C4H16Cl6N2Pt in No. 71, -2.4% uniaxial strain along [100] by LDA -> computed bandgap 1.97 eV
STi2 in No. 194 by r²SCAN-L -> average DOS within approximately ±0.2 eV of the Fermi level 0.749 states/eV per atom
BiLaO2 in No. 166 by r²SCAN -> enthalpy of formation -2.50 eV per atom
Ca2GeSiSr2 in No. 74, +3% biaxial strain in the (001) plane by GLLB-SC (remark: doubtful) -> harmonic mean of the directional hole effective masses 2.014 m₀
Cs2Na2Se4Zr in No. 21 by SevenNet-0+D3(BJ) (machine-learned potential) -> B0 15 GPa
Ge3SSe3Sn in No. 8 by LMBJ -> computed bandgap 0.24 eV
PS3F in Pc, +3.6% biaxial strain in the (100) plane, other dimensions held by rev-vdW-DF2 -> harmonic mean of the directional hole effective masses 1.220 m₀, ΔE vs. the undeformed cell 4.283 meV atom⁻¹, average in-plane stress (tensile positive) 0.740 GPa
S in C2/c by LDA -> mean atomic volume 21.6 Å3/atom [experimental value: volume 24.55 Å³/atom (163 K, diffraction)]
HfZn5Zr4 in No. 123, -1.6% uniaxial strain along [100] by HSE -> computed bandgap 0.00 eV
AlAu3O6 in No. 12, -0.5% uniaxial strain along [010] by HSE -> computed minimum direct band gap 2.728 eV, ΔE vs. the undeformed cell 0.262 meV atom⁻¹, stress along the uniaxial loading direction (positive for tension) -1.259 GPa
Mn4Nb5Rh in No. 123 by revTPSS -> average DOS within approximately ±0.2 eV of the Fermi level 0.720 states/eV per atom
Ni2Te6V in No. 12, at 3 GPa by r²SCAN+D3(BJ) -> mean atomic volume 23.4 Å3/atom